According to DFT (PBE), vacancy-ordered double perovskite Cs2TeCl6 (space group Fm-3m) has an average volume per atom of 35.5 Å³ per atom. When Cs2TeCl6 (Fm-3m) is measured, the volume is 31.65 Å³/atom (diffraction).
At the DFT (PBE) level, Pt4CuAl3 (space group Cmmm) shows an average volume per atom of 14.4 Å³ per atom.
At the DFT (PBE) level, pavonite (AgBi<sub>3</sub>S<sub>5</sub>) shows an average volume per atom of 25.7 Å³ per atom. As measured, it has a volume of 24.56 Å³/atom (293 K, diffraction).
At the DFT (r2SCAN) level, Zr<sub>2</sub>Ir<sub>3</sub>Si (space group R-3m) shows an average volume per atom of 16.2 Å³ per atom.
According to DFT (r2SCAN), LiCuF<sub>4</sub> (space group P-3) has an average volume per atom of 10.1 Å³ per atom.
At the DFT (PBE) level, KAu (space group Pm-3m) shows an average volume per atom of 32.4 Å³ per atom.
According to DFT (r2SCAN), Cs<sub>2</sub>PdCl<sub>5</sub> (space group P4/mmm) has an average volume per atom of 33.5 Å³ per atom.
According to r²SCAN+D4, NH<sub>3</sub>BH<sub>3</sub> (space group Cmc2<sub>1</sub>) has an average volume per atom of 7.5 Å³ per atom. Measurements on NH3BH3 (Pmn21) find a volume of 8.22 Å³/atom (200 K, diffraction).
According to BEEF-vdW, C14 VBe2 (space group P63/mmc) has an average volume per atom of 9.7 Å³ per atom.
According to DFT (r2SCAN), Tc<sub>2</sub>OsBe<sub>3</sub> (space group P6<sub>3</sub>/mmc) has an average volume per atom of 11.0 Å³ per atom.
At the DFT (r2SCAN) level, NbWReC (space group P4/nmm) shows an average volume per atom of 13.3 Å³ per atom.
According to DFT (r2SCAN), NaLiSi<sub>2</sub>O<sub>5</sub> (space group Pc) has an average volume per atom of 12.0 Å³ per atom.
According to DFT (PBE), Sr<sub>3</sub>InO (space group Pm-3m) has an average volume per atom of 28.6 Å³ per atom.
At the DFT (r2SCAN) level, TiFeSi (space group P-62m) (non-spin-polarized) shows an average volume per atom of 12.8 Å³ per atom. Experiment gives TiFeSi (Ima2) a volume of 13.23 Å³/atom (diffraction).
According to DFT (r2SCAN), Ba<sub>6</sub>N<sub>3</sub>Te (space group P6<sub>3</sub>/m) has an average volume per atom of 34.9 Å³ per atom.
At the DFT (r2SCAN) level, SrLa2Mg2Sn3 (space group P4/mmm) shows an average volume per atom of 31.9 Å³ per atom.